{"formula": "Sc3Zr (110) surface", "sg": "P4/mmm", "case": "6.8 Å film", "xc": "HSE06", "density of states N(E) averaged over approximately E_F ± 0.2 eV [states/eV per atom]": 1.272}
{"formula": "Sc6SeS5 (010) surface", "sg": "C2/m", "case": "11.0 Å film", "xc": "r2SCAN", "density of states N(E) averaged over approximately E_F ± 0.2 eV [states/eV per atom]": 0.386}
{"formula": "Co2AsTe2", "sg": "P63/mmc", "case": "2D sheet, 1 layer", "xc": "vdW-DF3-opt2", "density of states N(E) averaged over approximately E_F ± 0.2 eV [states/eV per atom]": 0.588}
{"formula": "Pt4NiAg (101) surface", "sg": "P4/mmm", "case": "10.7 Å film", "xc": "PBEsol", "density of states N(E) averaged over approximately E_F ± 0.2 eV [states/eV per atom]": 1.361, "spin polarization near E_F [%]": -30.12, "highest spin magnetic moment among all atomic sites [μB]": 0.882}
{"formula": "Pd2Cu7 (10-10) surface", "sg": "P-31m", "case": "7.8 Å film", "xc": "r2SCAN", "density of states N(E) averaged over approximately E_F ± 0.2 eV [states/eV per atom]": 0.351}
{"formula": "USbTe", "sg": "P4/nmm", "measured": "ordered moment = 1.93 μB (tetragonal P4/nmm, single crystal, for U, magnetization)", "xc": "PBEsol", "density of states N(E) averaged over approximately E_F ± 0.2 eV [states/eV per atom]": 2.431, "spin polarization near E_F [%]": 88.63, "highest spin magnetic moment among all atomic sites [μB]": 2.294}
{"formula": "Ca5Pd4Ag (101) surface", "sg": "P4/mmm", "case": "13.7 Å film", "xc": "optB88-vdW", "remark": "doubtful", "density of states N(E) averaged over approximately E_F ± 0.2 eV [states/eV per atom]": 0.493}
{"formula": "YbZnPb (10-10) surface", "sg": "P63mc", "case": "4.1 Å film", "xc": "GAM", "remark": "doubtful", "density of states N(E) averaged over approximately E_F ± 0.2 eV [states/eV per atom]": 0.716}
{"formula": "Ni4S (001) surface", "sg": "P-421c", "case": "10.0 Å film", "xc": "PBEsol", "density of states N(E) averaged over approximately E_F ± 0.2 eV [states/eV per atom]": 1.235}
{"formula": "AuAg4Zn4 (110) surface", "sg": "I4/mmm", "case": "12.4 Å film", "xc": "r2SCAN", "density of states N(E) averaged over approximately E_F ± 0.2 eV [states/eV per atom]": 0.256}
{"formula": "RhPd (11-20) surface", "sg": "P3m1", "case": "9.5 Å film", "xc": "rev-vdW-DF2", "density of states N(E) averaged over approximately E_F ± 0.2 eV [states/eV per atom]": 1.848}
{"formula": "Co3Zn2Ge2", "case": "film, in (0001) orientation,, about 13 Å thick (on the ordered crystal's own axes), with Hg for the outermost Zn", "xc": "r2SCAN", "density of states N(E) averaged over approximately E_F ± 0.2 eV [states/eV per atom]": 0.654}
{"formula": "CoPt2Pd2", "sg": "I4/mmm", "xc": "HSE06", "density of states N(E) averaged over approximately E_F ± 0.2 eV [states/eV per atom]": 0.481, "spin polarization near E_F [%]": -37.51, "highest spin magnetic moment among all atomic sites [μB]": 2.394}
{"formula": "AgInSn", "sg": "R3m", "case": "(11-20) surface, 5.0 Å film", "xc": "HSE12s", "remark": "doubtful", "density of states N(E) averaged over approximately E_F ± 0.2 eV [states/eV per atom]": 0.426}
{"formula": "ScAuSn (10-10) surface", "sg": "P63mc", "case": "15.7 Å film", "xc": "AM05", "density of states N(E) averaged over approximately E_F ± 0.2 eV [states/eV per atom]": 0.370}
{"formula": "ScZnSn (010) surface", "sg": "Pnma", "case": "8.6 Å film", "xc": "r2SCAN+D3(BJ)-ATM", "density of states N(E) averaged over approximately E_F ± 0.2 eV [states/eV per atom]": 0.575}
{"formula": "La2AgCu", "sg": "Pmn21", "xc": "BEEF-vdW", "density of states N(E) averaged over approximately E_F ± 0.2 eV [states/eV per atom]": 0.841}
{"formula": "ZrVSe4 (001) surface", "sg": "P21", "case": "13.1 Å film", "xc": "HSEsol", "density of states N(E) averaged over approximately E_F ± 0.2 eV [states/eV per atom]": 0.084, "spin polarization near E_F [%]": 21.11, "highest spin magnetic moment among all atomic sites [μB]": 1.570}
{"formula": "TaAlN2", "sg": "P3m1", "case": "(11-20) surface, 7.8 Å film", "xc": "PBEsol", "density of states N(E) averaged over approximately E_F ± 0.2 eV [states/eV per atom]": 0.321}
{"formula": "SnTe2", "sg": "P-3m1", "case": "(0001) surface, 5.7 Å film", "xc": "PBEsol", "remark": "doubtful", "density of states N(E) averaged over approximately E_F ± 0.2 eV [states/eV per atom]": 0.489}
{"formula": "Hf2CN (100) surface", "sg": "P4/nmm", "case": "8.0 Å film", "xc": "PBEsol", "density of states N(E) averaged over approximately E_F ± 0.2 eV [states/eV per atom]": 0.390}
{"formula": "Ru2Co (11-20) surface", "sg": "P-6m2", "case": "7.9 Å film", "xc": "PBEsol", "density of states N(E) averaged over approximately E_F ± 0.2 eV [states/eV per atom]": 1.424, "spin polarization near E_F [%]": -15.65, "highest spin magnetic moment among all atomic sites [μB]": 1.636}
{"formula": "HfPdAs (10-10) surface", "sg": "P-62m", "case": "11.5 Å film", "xc": "r2SCAN+SOC", "density of states N(E) averaged over approximately E_F ± 0.2 eV [states/eV per atom]": 0.558}
{"formula": "Ta2SnSe4", "sg": "Imm2", "case": "(100) surface, 8.5 Å film", "xc": "HSE06", "density of states N(E) averaged over approximately E_F ± 0.2 eV [states/eV per atom]": 0.303}